DFT results

tetragonal Ca-Al-La-Ag compound CaAlLaAg [P4mm]
functional: HSE
remark: doubtful
density of electronic states g(E) within roughly 0.2 eV on either side of the Fermi level: 0.453 states/eV per atom
average v$_F$: 3.381 10⁵ m/s

MgPtPd2 [P4/mmm], +1% biaxial strain in the (001) plane
functional: DFT-LDA
density of electronic states g(E) within roughly 0.2 eV on either side of the Fermi level: 0.973 states/eV per atom
average v$_F$: 3.785 10⁵ m/s
energy relative to the unstrained structure: 1.243 meV atom⁻¹
mean in-plane stress (negative in compression): 1.294 GPa

tetragonal Ir-Pt-Al compound IrPt$_4$Al$_5$ [P4/m]
functional: LDA+SOC
remark: doubtful
density of electronic states g(E) within roughly 0.2 eV on either side of the Fermi level: 0.324 states/eV per atom

Ti4AlGe [I422]
functional: DFT-LDA
density of electronic states g(E) within roughly 0.2 eV on either side of the Fermi level: 0.844 states/eV per atom

triclinic potassium zinc fluoride K$_3$ZnF$_6$ [P-1]
functional: AM05
density of electronic states g(E) within roughly 0.2 eV on either side of the Fermi level: 1.009 states/eV per atom

tetragonal Mg-Y-Zn-Hg compound MgYZn$_2$Hg [I-4m2]
functional: r²SCAN
density of electronic states g(E) within roughly 0.2 eV on either side of the Fermi level: 0.528 states/eV per atom

tetrataenite (NiFe), (110) in-plane biaxial strain of +1.5%
functional: LAK
density of electronic states g(E) within roughly 0.2 eV on either side of the Fermi level: 0.668 states/eV per atom
DOS spin polarization near E$_F$: -63.72 %
largest atomic spin magnetic moment: 3.085 μ_B
energy relative to the unstrained structure: 2.442 meV atom⁻¹
mean in-plane stress (negative in compression): 2.187 GPa
experiment: unstrained NiFe (alloy, Fm-3m): ordered moment 2.6 μB (for Fe, neutron diffuse scattering)

orthorhombic silver tin telluride AgSn$_2$Te$_3$ [Immm], +2% axial strain in the [010] direction
functional: r²SCAN
density of electronic states g(E) within roughly 0.2 eV on either side of the Fermi level: 0.377 states/eV per atom
energy relative to the unstrained structure: 3.291 meV atom⁻¹
uniaxial tensile stress (negative in compression): 1.672 GPa

tetragonal Y-Co-Al compound YCoAl$_5$ [P4/mmm]
functional: HSE
density of electronic states g(E) within roughly 0.2 eV on either side of the Fermi level: 0.221 states/eV per atom

B11 TiCu, (110) in-plane biaxial strain of -3%
functional: HSE
density of electronic states g(E) within roughly 0.2 eV on either side of the Fermi level: 0.424 states/eV per atom
average v$_F$: 5.059 10⁵ m/s
energy relative to the unstrained structure: 26.97 meV atom⁻¹
mean in-plane stress (negative in compression): -10.80 GPa

Ca6InGaO2 [Fm-3m], at 1 GPa
functional: r²SCAN+SOC
density of electronic states g(E) within roughly 0.2 eV on either side of the Fermi level: 0.658 states/eV per atom

Mn2OsSi [Pmmm], +2.4% biaxial strain in the (100) plane
functional: DFT-LDA
remark: doubtful
density of electronic states g(E) within roughly 0.2 eV on either side of the Fermi level: 0.670 states/eV per atom
average v$_F$: 2.350 10⁵ m/s
DOS spin polarization near E$_F$: 68.84 %
largest atomic spin magnetic moment: 2.485 μ_B

rhombohedral Pt$_2$Pb$_3$Se$_2$Te$_3$ [R3m]
functional: vdW-DF-cx
density of electronic states g(E) within roughly 0.2 eV on either side of the Fermi level: 0.406 states/eV per atom

orthorhombic palladium tin antimonide PdSnSb$_2$ [Cmmm]
functional: GGA-PBEsol
density of electronic states g(E) within roughly 0.2 eV on either side of the Fermi level: 0.544 states/eV per atom
average v$_F$: 7.851 10⁵ m/s
Hill shear modulus: 19.59 GPa
E$_{VRH}$: 53.92 GPa
polycrystalline Poisson's ratio ν (Hill average): 0.376
longitudinal wave speed c$_L$ in a polycrystal: 3.497 km/s

hexagonal manganese nitride Mn$_2$N [P6$_3$/mmc]
functional: WC
density of electronic states g(E) within roughly 0.2 eV on either side of the Fermi level: 0.854 states/eV per atom

tetragonal ZrNbGe$_2$Sb$_2$ [P4mm], (001) in-plane biaxial strain of -3%
functional: DFT-LDA
density of electronic states g(E) within roughly 0.2 eV on either side of the Fermi level: 0.248 states/eV per atom
energy relative to the unstrained structure: 29.21 meV atom⁻¹
mean in-plane stress (negative in compression): -8.202 GPa

V2MoCr [F-43m], +3% biaxial strain in the (001) plane
functional: GGA-PBEsol
density of electronic states g(E) within roughly 0.2 eV on either side of the Fermi level: 0.899 states/eV per atom
average v$_F$: 4.744 10⁵ m/s
energy relative to the unstrained structure: 29.17 meV atom⁻¹
mean in-plane stress (negative in compression): 11.59 GPa

tetragonal La-Ni-Al compound LaNiAl$_3$ [I-4m2], lattice parameters set to LaNiGa$_3$ values
functional: HSE
density of electronic states g(E) within roughly 0.2 eV on either side of the Fermi level: 0.390 states/eV per atom

monoclinic Ti-Rh-Cu compound TiRhCu [C2/c]
functional: SG4
density of electronic states g(E) within roughly 0.2 eV on either side of the Fermi level: 0.503 states/eV per atom

tetragonal yttrium copper antimonide YCu$_6$Sb [P4/mmm]
functional: GGA-PBEsol
density of electronic states g(E) within roughly 0.2 eV on either side of the Fermi level: 0.499 states/eV per atom

tetragonal barium ruthenium antimonide BaRu$_2$Sb$_2$ [I4/mmm]
functional: MS-PBEl
density of electronic states g(E) within roughly 0.2 eV on either side of the Fermi level: 0.343 states/eV per atom

CaLa2Zn [P4/mmm], -0.8% biaxial strain in the (100) plane
functional: r²SCAN+SOC
density of electronic states g(E) within roughly 0.2 eV on either side of the Fermi level: 1.060 states/eV per atom
average v$_F$: 2.531 10⁵ m/s
energy relative to the unstrained structure: 0.506 meV atom⁻¹
mean in-plane stress (negative in compression): -0.313 GPa

trigonal TiMoSSe$_3$ [P3m1], +1.6% biaxial (0001) strain at constant perpendicular cell length
functional: vdW-DF-cx
density of electronic states g(E) within roughly 0.2 eV on either side of the Fermi level: 0.381 states/eV per atom

TaIr [P4/mmm]
functional: HSE12
density of electronic states g(E) within roughly 0.2 eV on either side of the Fermi level: 0.574 states/eV per atom
average v$_F$: 7.837 10⁵ m/s